{"formula": "rhombohedral GeHfO3", "sg": "R3m, rhombohedral", "xc": "DFT-r2SCAN", "mean atomic volume [Å^3/atom]": 14}
{"formula": "monoclinic ordered Cd0.5Hg0.5S0.25Se0.5Te0.25", "sg": "C2, monoclinic", "xc": "DFT-HSE06", "mean atomic volume [Å^3/atom]": 30}
{"formula": "tetragonal ordered Zr0.75Ti0.25CoSi", "sg": "I4mm, tetragonal", "xc": "DFT-PBEsol", "mean atomic volume [Å^3/atom]": 14}
{"formula": "monoclinic ordered Al0.5In0.5F2", "sg": "C2/c, monoclinic", "xc": "DFT-r2SCAN", "mean atomic volume [Å^3/atom]": 13}
{"formula": "MgPb5ZnTe7", "sg": "R3m", "xc": "MACE-MPA-0 (machine-learned potential)", "mean atomic volume [Å^3/atom]": 42}
{"formula": "tetragonal ordered Cs0.5Rb0.5AgSe", "sg": "P4mm, tetragonal", "xc": "DFT (LDA)", "mean atomic volume [Å^3/atom]": 27}
{"formula": "tetragonal NaAgHgSiTe4", "sg": "I-4, tetragonal", "xc": "PET-OMat-S (machine-learned potential)", "mean atomic volume [Å^3/atom]": 34}
{"formula": "cubic NbAl", "sg": "Fd-3m, cubic", "xc": "DFT-r2SCAN", "mean atomic volume [Å^3/atom]": 17}
{"formula": "tetragonal MgIrZn2", "sg": "I4/mmm, tetragonal", "xc": "DFT-PBEsol", "mean atomic volume [Å^3/atom]": 14}
{"formula": "Co2SbAsS2", "sg": "P21", "xc": "DFT-r2SCAN", "mean atomic volume [Å^3/atom]": 15}
{"formula": "tetragonal NbPt3", "sg": "P4/mmm, tetragonal", "xc": "optB88-vdW", "mean atomic volume [Å^3/atom]": 16, "experimental value": "NbPt3 (P21/m): volume 15.35 Å³/atom (diffraction)"}
{"formula": "orthorhombic YNiB2", "sg": "Amm2, orthorhombic", "case": "under an applied pressure of 2 GPa", "xc": "DFT-HSE06", "mean atomic volume [Å^3/atom]": 13}
{"formula": "trigonal ordered Ga0.5Al0.5Se0.5S0.5", "sg": "P3m1, trigonal", "xc": "r²SCAN+rVV10", "mean atomic volume [Å^3/atom]": 23}
{"formula": "Ge2SiC", "sg": "P-4m2", "case": "at 3 GPa", "xc": "MACE-MPA-0 (machine-learned potential)", "remark": "doubtful: it relaxed to a cell whose proportions differ from the given one's by over 8%", "mean atomic volume [Å^3/atom]": 16}
{"formula": "hexagonal ScTa3", "sg": "P6_3/mmc, hexagonal", "xc": "DFT-r2SCAN", "mean atomic volume [Å^3/atom]": 20}
{"formula": "cubic cesium auride oxide (Cs3AuO)", "sg": "Pm-3m, cubic", "xc": "DFT (LDA)", "mean atomic volume [Å^3/atom]": 35, "experimental value": "Cs3AuO (P63/mmc): volume 37.49 Å³/atom (diffraction)"}